BEEF-vdW gives Ti3Au3Zn3Al2Ga (space group P-1) a mean density of states in a window of roughly ±0.4 eV centred on E_F of 0.621 states/eV per atom.
GGA-PBEsol predicts that AsHgIn (space group C2/m) has a cell volume per atom of 23.4 Å^3/atom.
PET-OMAD-S (machine-learned potential) predicts that Cu2GaGe3Sr2 (space group Amm2) has an E_form of -0.44 eV atom⁻¹.
rVV10 predicts that C6H6 (space group Pbca) (+1.5% biaxial strain in the (010) plane) has a cell volume per atom of 9.4 Å^3/atom. When unstrained C6H6 (Pbca) is measured, the volume is 10.30 Å³/atom (150 K, diffraction).
DFT-LDA predicts that B12Hf (space group Fm-3m) has an E_form of -0.20 eV atom⁻¹.
rev-vdW-DF2 gives AsBrTe (space group P3m1) (using the TeAsI cell parameters) (remark: doubtful: two programs disagree under rev-vdW-DF2) an effective mass of electrons of 0.21 m₀.
HSE06 hybrid DFT predicts that Ta2Pt2SiGe (space group Pm) has an E_form of -0.56 eV atom⁻¹.
rev-vdW-DF2 predicts that O3Sn2Zn (space group P2_1/m) has a m_h* (harmonic average over directions) of 0.885 m₀.
GGA-PBEsol predicts that GdNiSb2 (space group P4/nmm) has an E_form of -0.76 eV atom⁻¹.
HSE06 hybrid DFT gives Cd5Mg2Te7 (space group R3m) a theoretical energy gap of 1.86 eV.
rVV10 gives C14H10N4Se4 (space group P-1) a cell volume per atom of 11.3 Å^3/atom.
r2SCAN meta-GGA predicts that cubic O3PbZr has a cell volume per atom of 14.4 Å^3/atom. In experiments on O3PbZr (Pbam), the volume is 14.27 Å³/atom (100 K, diffraction).
GGA-PBEsol predicts that LaMnPdSb2 (space group P4/nmm) has an E_form of -0.61 eV atom⁻¹.
GGA-PBEsol gives Pb4Sn3Te7 (space group R3m) ((0001) plane strained biaxially by -3.6%, remaining dimensions unchanged) an energy relative to the unstrained structure of 28.88 meV atom⁻¹ and a ⟨σ_∥⟩ (tension positive) of -4.198 GPa.
CHGNet 0.3.0 (machine-learned potential) predicts that Mo2As3 (space group C2/m) (+2% uniaxial strain along [001]) has a cell volume per atom of 17.7 Å^3/atom.
HSE06 hybrid DFT gives Au3Cr (space group Pm-3m) (parallel spins) a theoretical energy gap of 0.00 eV.
HSE06 hybrid DFT gives Cs3HO4S (space group P-43m) (+1% uniaxial strain parallel to [111]) an effective mass of electrons of 0.54 m₀.
r2SCAN meta-GGA gives O2Zn (space group Pa-3) (-3% uniaxial strain parallel to [111]) a cell volume per atom of 9.6 Å^3/atom.
GGA-PBEsol gives SC16 AlAs a m_h* (harmonic average over directions) of 0.111 m₀, a Voigt–Reuss–Hill shear modulus of 42.34 GPa, an isotropic Young's modulus in the Voigt–Reuss–Hill (VRH) scheme of 106.1 GPa, an elastic stiffness constant C11 of 124.9 GPa and an elastic stiffness constant C12 of 45.11 GPa. In experiments on AlAs (F-43m), the shear modulus is 42.4 GPa and the Young's modulus is 116 GPa.
vdW-DF-cx predicts that Ta3NbN5 (space group Cm) has a mean density of states in a window of roughly ±0.2 eV centred on E_F of 0.185 states/eV per atom.
MS-B86bl gives CrPd6Pt (space group P4/mmm) a theoretical energy gap of 0.00 eV.
DFT-LDA predicts that Au3Cu3Pt2 (space group P2/m) (P2/m site ordering, fraction of unlike pairs = 53%) has a mean density of states in a window of roughly ±0.2 eV centred on E_F of 0.395 states/eV per atom.
GGA-PBEsol predicts that Al2BaO6Zr (space group P2_1/c) ((001) plane strained biaxially by +1.2%) (remark: doubtful) has a m_h* (harmonic average over directions) of 1.687 m₀.
PET-OMat-S (machine-learned potential) gives FeGa5Ni4 (space group P4/mmm) (remark: without LO-TO splitting) a highest Γ-point phonon frequency of 241 cm-1.